First-principles data

With DFT-HSE06, we obtain for ThOSe (No. 129) a calculated min. direct gap of 1.57 eV and a calculated electronic band gap Eg with SOC included of 1.33 eV. In experiments on it, the band gap is 1.65 eV (single crystal, single-crystal optical absorption).
Calculations on ZrS3 (No. 11) with DFT-HSE06 yield a calculated min. direct gap of 2.06 eV and a calculated electronic band gap Eg with SOC included of 1.98 eV. When ZrS3 (P21/m) is measured, the smallest direct gap is 2.57 eV (ZrSe3 type, single crystal, E perpendicular to b, optical absorption) and the band gap is 1.91 eV.
Calculations on KBaBiO4 (No. 129) with DFT-HSE06 yield a calculated min. direct gap of 2.69 eV.
Calculations on CuTaO3 (No. 12) with r2SCAN0 yield a calculated min. direct gap of 3.99 eV, a density of 7.10 g/cm3 and an energy relative to competing phases of 44 meV per atom. Experimentally, CuTaO3 (R-3c) has a band gap of 2.23 eV (powder, diffuse reflectance).
Calculations on Na5SbO5 (No. 12) with DFT-HSE06 yield a calculated min. direct gap of 3.64 eV.
Calculations on ordered Sr1.5Ca0.5NI (No. 8) with DFT-HSE06 yield a calculated min. direct gap of 2.98 eV, a calculated electronic band gap Eg with SOC included of 2.90 eV, a density of 4.68 g/cm3 and an energy relative to competing phases of 9 meV per atom.
Calculations on palmierite-type Ba3Nb2O8 with DFT-r2SCAN yield a calculated min. direct gap of 5.40 eV.
Calculations on Ti3SnO8 (No. 3) with DFT-HSE06 yield a calculated min. direct gap of 4.22 eV, a calculated electronic band gap Eg with SOC included of 4.06 eV, a density of 5.12 g/cm3 and an energy relative to competing phases of 40 meV per atom.
Calculations on Sr3Ga3TaSi2O14 (No. 150) with DFT-HSE06 yield a calculated min. direct gap of 5.90 eV, a calculated electronic band gap Eg with SOC included of 5.80 eV, a density of 5.08 g/cm3 and an energy relative to competing phases of -14 meV per atom. In experiments on Sr3Ga3TaSi2O14 (P321), the density is 5.12 g/cm³ (langasite type, single crystal, 298 K).
Calculations on ordered Sr0.5Ca0.5La4Si3O13 (No. 143) with DFT-HSE06 yield a calculated min. direct gap of 6.47 eV and a calculated electronic band gap Eg with SOC included of 6.46 eV.
With DFT-HSE06, we obtain for Sb3S2 (C2/m) a calculated min. direct gap of 0.83 eV.
Calculations on BaCrO4 (I41/a) with DFT-HSE06 yield a calculated min. direct gap of 4.12 eV and a calculated electronic band gap Eg with SOC included of 4.06 eV. In the lab, BaCrO4 (Pnma) shows a band gap of 2.63 eV (powder, UV-visible diffuse reflectance) and a band gap of 2.6 eV.
Calculations on Tl2ZnTe2 (C2/c) with r2SCAN+rVV10 yield a calculated min. direct gap of 1.45 eV.
With DFT-HSE06, we obtain for LiCaGaF6 (P-31c) a calculated min. direct gap of 9.29 eV and a calculated electronic band gap Eg with SOC included of 9.22 eV.
Calculations on Ag6MgS4 (No. 137) with DFT-r2SCAN yield a calculated min. direct gap of 1.01 eV.
With DFT-HSE06, we obtain for epsilon-Bi2O3 a calculated min. direct gap of 3.27 eV and a calculated electronic band gap Eg with SOC included of 3.18 eV. As measured, Bi2O3 (α, P21/c) has a band gap of 2.84 eV (powder). As measured, Bi2O3 (β, tetragonal, P-421c) has a band gap of 2.58 eV.
Calculations on Te2O3F2 (No. 2) with HSE06+D3 yield a calculated min. direct gap of 4.88 eV, a calculated electronic band gap Eg with SOC included of 4.70 eV, a density of 5.67 g/cm3 and an energy relative to competing phases of -17 meV per atom.
Calculations on Ca3ZnMnO6 (No. 167) with DFT-HSE06 yield a calculated min. direct gap of 4.36 eV.
With DFT-HSE06, we obtain for BN (No. 216) a calculated min. direct gap of 10.61 eV. In experiments on BN (hexagonal (layered), P63/mmc), the smallest direct gap is 6.42 eV (film, 300 K, photocurrent excitation spectroscopy).
With DFT-HSE06, we obtain for GdScO3 (No. 185) a calculated min. direct gap of 4.82 eV and a calculated electronic band gap Eg with SOC included of 4.79 eV.
Calculations on perovskite NaSbO3 (No. 62) with DFT-HSE06 yield a calculated min. direct gap of 3.02 eV and a calculated electronic band gap Eg with SOC included of 3.03 eV. Experimentally, NaSbO3 (ilmenite, R-3) has a band gap of 3.6 eV.
With DFT-HSE06, we obtain for K2Ag2GeS4 (No. 70) a calculated min. direct gap of 2.80 eV and a calculated electronic band gap Eg with SOC included of 2.79 eV.
With DFT-r2SCAN, we obtain for Ti2SnO6 (No. 60) (non-spin-polarized) a calculated min. direct gap of 3.24 eV.
Calculations on Ba4Zr3O10 (No. 139) with DFT-HSE06 yield a calculated min. direct gap of 4.89 eV and a calculated electronic band gap Eg with SOC included of 4.68 eV.
Calculations on GeAs4Te7 (No. 164) with DFT-HSE06 yield a calculated min. direct gap of 0.44 eV and a calculated electronic band gap Eg with SOC included of 0.05 eV.
Calculations on SrSiTeO6 (No. 149) with DFT-HSE06 yield a calculated min. direct gap of 5.69 eV and a calculated electronic band gap Eg with SOC included of 5.50 eV.
With DFT-HSE06, we obtain for ordered MgSiAs0.5P1.5 (No. 5) a calculated min. direct gap of 1.92 eV and a calculated electronic band gap Eg with SOC included of 1.91 eV.
With DFT-HSE06, we obtain for LiTa3O8 (No. 65) a calculated min. direct gap of 4.36 eV, a calculated electronic band gap Eg with SOC included of 4.24 eV, a density of 8.21 g/cm3 and an energy relative to competing phases of 32 meV per atom.
With DFT-HSE06, we obtain for BaPb3O4 (No. 190) a calculated min. direct gap of 2.92 eV and a calculated electronic band gap Eg with SOC included of 2.85 eV.
With DFT-HSE06, we obtain for clinoenstatite-type MgGeO3 a calculated min. direct gap of 4.67 eV and a calculated electronic band gap Eg with SOC included of 4.53 eV. In experiments on MgGeO3 (Pbca), the optical gap is 5.68 eV (polycrystal, 295 K, diffuse reflectance).
With DFT-HSE06, we obtain for Cd4Ta2O9 (No. 165) a calculated min. direct gap of 3.94 eV, a calculated electronic band gap Eg with SOC included of 3.88 eV, a density of 8.11 g/cm3 and an energy relative to competing phases of -2 meV per atom.
Calculations on Cu2CdGeTe3S (No. 8) with DFT-HSE06 yield a calculated min. direct gap of 0.83 eV and a calculated electronic band gap Eg with SOC included of 0.63 eV.